Calculated properties

At the PBE level, Ba3Bi2TeO9 in P-3c1 shows an atomic volume of 17 Å3/atom. Measurements on Ba3Bi2TeO9 (P-3c1) find a volume of 16.41 Å³/atom (diffraction).
At the HSE06 level, zircon-type LuVO4 in I41/amd (remark: the highest polar mode's) shows a TO(Γ) frequency of 832 1/cm.
According to r2SCAN with independent particles and HSE06's gap, where absorption reaches 1 per μm, β-RuP4 in P-1 (based on the r2SCAN crystal structure) (remark: by direct transitions alone, 0.35 eV above the indirect gap) has a calculated Eg,opt of 2.27 eV. Experiment gives it a band gap of 0.64 eV (h, triclinic, powder, 400 to 550 K, thermal gap, twice the resistivity activation energy, resistivity vs temperature).
At the rVV10 level, L21 Ni2HfSn shows a formation energy from the elements of -0.4 eV atom⁻¹.
At the r2SCAN level, Ca2MgSi2O7 in P-421m shows a total (electronic + ionic) dielectric constant of 11. Measurements on Ca2MgSi2O7 (P-421m) find a static permittivity of 11.83 (in the basal plane, two-terminal capacitance at 1 MHz).
At the vdW-DF3-opt2 level, PdCrO2 in R-3m shows a lattice constant a of 2.887 Å and a lattice constant c of 18.316 Å. As measured, PdCrO2 (R-3m) has a = 2.923, c = 18.093 Å (delafossite, 300 K, hexagonal setting, synchrotron X-ray powder diffraction).
According to RPBE, 2H-WSe2 in P63/mmc (remark: it relaxed far from the starting structure) has a highest zone-center phonon frequency with LO-TO splitting of 294 1/cm.
At the MS2 level, sillenite-type Bi12GeO20 shows a calculated minimum vertical gap between the valence and conduction bands of 2.87 eV.
At the BLYP level, scheelite-type NaIO4 in I41/a (remark: of the electrons alone, at long wavelengths) shows a refractive index (RI) of 1.74 and an optical birefringence of 0.0510. As measured, it has a refractive index of 1.743 (powder, at 589 nm, along c, grain immersion in white light).
According to HSEsol, rhombohedral CsGeBr3 has a calculated bandgap of 1.6 eV.
At the HSEsol level, calcite-type MgCO3 shows an orientation-averaged shear modulus G of 72.0 GPa, a polycrystalline elastic modulus E of 180 GPa, an orientation-averaged Poisson's ratio of 0.249, an elastic constant C11 of 273 GPa, an elastic constant C12 of 79.7 GPa and an elastic constant C13 of 62.7 GPa. In experiments on it, the shear modulus is 67.93 GPa (calcite type, 298 K, Hill average from measured single-crystal stiffnesses, ultrasonic pulse), the Young's modulus is 169.7 GPa (magnesite), the Poisson's ratio is 0.251 (calcite type, 298 K, Hill average of single-crystal stiffnesses, ultrasonic pulse), the C11 is 259 GPa (ultrasonic), the C12 is 76 GPa (Brillouin scattering) and the C13 is 61 GPa (Brillouin scattering).
At the PBE0 level, α-quartz-type GaAsO4 in P3121 shows a formation energy from the elements of -1.6 eV atom⁻¹. Experimentally, it has a formation enthalpy of -240.6 kcal/mol, or -1.739 eV/atom (298 K).
According to LDA, stannite-type Cu2CoSnS4 has a spin moment at the Co site of 1.44 μ_B.
According to r2SCAN0, Ca3Ga3TaSi2O14 in P321 has an optical dielectric constant of 3.03.
At the revPBE+D3 level, 2H-SnS2 in P-3m1 shows a lattice constant a of 3.655 Å and a lattice constant c of 5.620 Å. Experimentally, SnS2 (P-3m1) has a = 3.643 Å (CdI2 type, single crystal).
At the PBEsol level, zircon GdVO4 shows a spin moment at the Gd site of 6.81 μ_B.
According to r2SCAN0, cubic SiB6 has an atomic volume of 10 Å3/atom. Experimentally, it has a volume of 10.06 Å³/atom (diffraction).
At the HSE06+D3 level, bcc Ta shows a bulk modulus K of 221 GPa. Experimentally, Ta (Im-3m) has a bulk modulus of 200 GPa (298 K, isothermal).
According to PBE0, rhombohedral Bi has a bulk modulus K of 31 GPa. When Bi (R-3m) is measured, the bulk modulus is 32 GPa (298 K).
According to BLYP, Heusler Co2FeSi has a lattice constant a of 5.708 Å. Experiment gives it a = 5.66 Å (full-Heusler L2_1).
At the HSE06+D3 level, NdVO4 in I41/amd shows a lattice constant a of 7.291 Å and a lattice constant c of 6.389 Å. As measured, it has a = 7.331, c = 6.436 Å (zircon, powder XRD Rietveld).
At the HSE06 level, chalcopyrite AgGaSe2 shows a lattice constant a of 6.029 Å and a lattice constant c of 11.059 Å. In the lab, it shows a = 5.985, c = 10.9 Å (chalcopyrite, 298 K).
According to r2SCAN+U, Fe2SiO4 olivine has a formation energy from the elements of -2.2 eV atom⁻¹. In experiments on it, the formation enthalpy is -343.7 kcal/mol, or -2.129 eV/atom (298 K).
According to r2SCAN+D3, PrPt in Pnma has a formation energy from the elements of -1.2 eV atom⁻¹. In the lab, PrPt (Cmcm) shows a formation enthalpy of -206.9 kJ/mol, or -1.072 eV/atom (298 K, high temperature calorimetry).
According to RPBE, HgCr2Se4 in Fd-3m has a formation energy from the elements of -0.4 eV atom⁻¹.
According to vdW-DF2, vacancy-ordered double perovskite Rb2TeBr6 in Fm-3m has a calculated bandgap of 1.8 eV. Experimentally, it has an optical gap of 2.19 eV (optical).
At the PBE+U level, Bi2MnTe4 in R-3m shows an orientation-averaged shear modulus G of 10.1 GPa, a polycrystalline elastic modulus E of 24.6 GPa, an orientation-averaged Poisson's ratio of 0.216, an elastic constant C11 of 54.7 GPa, an elastic constant C12 of 16.7 GPa and an elastic constant C13 of 6.2 GPa.
According to BEEF-vdW, celestine (SrSO4) in Pnma has a formation energy from the elements of -2.2 eV atom⁻¹. Experimentally, it has a formation enthalpy of -1453.1 kJ/mol (298 K).
At the r2SCAN+D3 level, dimorphite (As4S3) shows a lattice constant a of 9.147 Å, a cell length b of 7.947 Å and a lattice constant c of 10.202 Å. In experiments on it, a = 11.21, b = 9.9, c = 6.58 Å (diffraction, on the paper's own axes).
At the HSE06+D3 level, avicennite (Tl2O3) shows a formation energy from the elements of -0.7 eV atom⁻¹. Experimentally, Tl2O3 (Ia-3) has a formation enthalpy of -395 kJ/mol, or -0.819 eV/atom.
At the optB88-vdW level, K3GdF6 in P21/c shows a lattice constant a of 6.328 Å, a cell length b of 6.624 Å, a lattice constant c of 10.860 Å and a lattice angle β of 124.03 °. Experimentally, K3GdF6 (P21/c) has a = 6.376, b = 6.592 Å (single crystal, single-crystal X-ray diffraction, on the paper's own axes).
According to BEEF-vdW, B11 TiAg has a lattice constant a of 2.929 Å and a lattice constant c of 8.319 Å. Measurements on it find a = 4.11 Å (tP4).